crystal  space group  system  expt.  theory  remark  highest optical phonon frequency at Γ [1/cm]
Ba2PbTi3O9  P-3m1  -  -  PBEsol  without LO-TO splitting  749
AlIn3SbAs3  Pmm2  -  -  PET-MAD-S 1.6 (machine-learned potential)  without LO-TO splitting  322
B2 RuAl  Pm-3m  +1% biaxial strain in the (001) plane  -  PBEsol  without LO-TO splitting  317
ordered AlP0.5Sb0.5  R3m  -  -  PBEsol  without LO-TO splitting  414
AuCsC2N2  R-3  -  -  SevenNet-0 (machine-learned potential)  without LO-TO splitting  2158
ZnGa3  Pm-3m  in the Au3Zn lattice  -  SevenNet-l3i5 (machine-learned potential)  without LO-TO splitting  125
ordered GaTe0.5Se0.5  P6_3mc  -  -  r2SCAN+rVV10  without LO-TO splitting  295
Au5Sb  R32  -  -  PET-OMat-S (machine-learned potential)  without LO-TO splitting  126
BiSbN2Cl2  Cmmm  -  -  SevenNet-l3i5 (machine-learned potential)  without LO-TO splitting  731
Zn2CaP2  P-3m1  -  -  PET-MAD-S 1.6 (machine-learned potential)  without LO-TO splitting  295
t-hafnium(IV) oxide  -  uniaxially strained by +3% along [001]  unstrained HfO2 (P21/c): highest zone-centre phonon = 773 cm⁻¹ (Raman scattering)  PBEsol  without LO-TO splitting  679
hcp Y  P63/mmc  +2.4% biaxial strain in the (0001) plane, other dimensions held  -  PET-OMat-S (machine-learned potential)  without LO-TO splitting  145
SrMgF4  P4/nmm  -  -  PBEsol  without LO-TO splitting  455
Ge5Si  P-3m1  -1% (0001) biaxial strain  -  r2SCAN  without LO-TO splitting  406
PtRu  R-3m  -0.5% (0001) biaxial strain  -  r2SCAN  without LO-TO splitting  211
GeBi2Te4  R-3m  -3% biaxial strain in the (0001) plane  unstrained GeBi2Te4 (R-3m): highest zone-centre phonon = 159.8 cm⁻¹ (single crystal, 4 K, Raman scattering)  GFN1-xTB (tight binding)  without LO-TO splitting  193
ordered Cd0.5Hg0.5S  P-4m2  -1.5% (001) biaxial strain  -  Stillinger-Weber (force field)  without LO-TO splitting  372
ScInSTe2  -  nanosheet, +2% equibiaxial in-plane strain  -  PBEsol  without LO-TO splitting  262
ordered Ge0.75Si0.25  C2/m  uniaxially strained by +3% along [001]  -  GFN1-xTB (tight binding)  without LO-TO splitting  408
Pb3CdTeSe3  Cm  in the Pb3GeTeSe3 lattice  -  MACE-MPA-0 (machine-learned potential)  without LO-TO splitting  143
ordered RuGe0.25Si0.75  R3  -  -  r2SCAN  without LO-TO splitting  436
NbTi3N4  Cmmm  -  -  PBEsol  without LO-TO splitting  610
YGa2N3  Cmcm  -  -  MACE-MPA-0 (machine-learned potential)  without LO-TO splitting  660
CdSiBi2  I-42d  -  -  PET-OMAD-S+D3(BJ) (machine-learned potential)  without LO-TO splitting  301
sodium iodide  Fm-3m  uniaxially strained by -3% along [111]  NaI (Fm-3m): highest zone-centre phonon = 115 cm⁻¹ (film, far-infrared transmission)  r2SCAN  doubtful: differences from other cells or methods may come from unequal k-meshes, smearings or other settings; without LO-TO splitting  119
TiSnPb2O6  P4mm  -  -  MACE-MPA-0 (machine-learned potential)  without LO-TO splitting  713
AlB2-type tungsten diboride  -  -  -  PBEsol  without LO-TO splitting  860
CdZnS2  P3m1  +0.5% biaxial strain in the (0001) plane  -  PBEsol  without LO-TO splitting  333
zinc blende scandium(III) nitride  -  -  ScN (Fm-3m): highest zone-centre phonon = 340.7 cm⁻¹ (film, spectroscopic ellipsometry)  r2SCAN  without LO-TO splitting  500
ordered Hf0.5Zr0.5O2  Cmmm  uniaxially strained by +1% along [100]  -  PBEsol  without LO-TO splitting  775
HgMgSeTe  R3m  +6.75% shear strain between [11-20] and [0001]  -  CHGNet 0.3.0+D3(BJ) (machine-learned potential)  doubtful: it relaxed to a cell whose proportions differ from the given one's by over 8%; without LO-TO splitting  238
CdI2-type stannic selenide  -  +3% shear, axes [1-100] and [11-20]  -  MACE-MPA-0+D3(BJ) (machine-learned potential)  without LO-TO splitting  213